{"formula": "rhombohedral Al4C3", "sg": "R-3m, rhombohedral", "case": "shear strain of +1.8% between the [0001] and [11-20] directions", "xc": "MACE-MPA-0+D3(BJ) (machine-learned potential)", "remark": "without LO-TO splitting", "highest zone-center phonon [cm⁻¹]": 798, "experimental value": "unstrained Al4C3 (R-3m): highest zone-centre phonon = 864.4 cm⁻¹ (powder, Raman)"}
{"formula": "Cs2YbCl4", "sg": "I4/mmm, tetragonal", "case": "+1.5% equibiaxial strain in (001), other strain components zero", "xc": "r2SCAN", "remark": "without LO-TO splitting", "highest zone-center phonon [cm⁻¹]": 224}
{"formula": "CuAl2-type Ta2Ni", "sg": "I4/mcm", "case": "+1% biaxial strain in the (100) plane", "xc": "SevenNet-l3i5 (machine-learned potential)", "remark": "without LO-TO splitting", "highest zone-center phonon [cm⁻¹]": 293}
{"formula": "Hf2ZnN", "sg": "R-3m, rhombohedral", "xc": "PBEsol", "remark": "without LO-TO splitting", "highest zone-center phonon [cm⁻¹]": 545}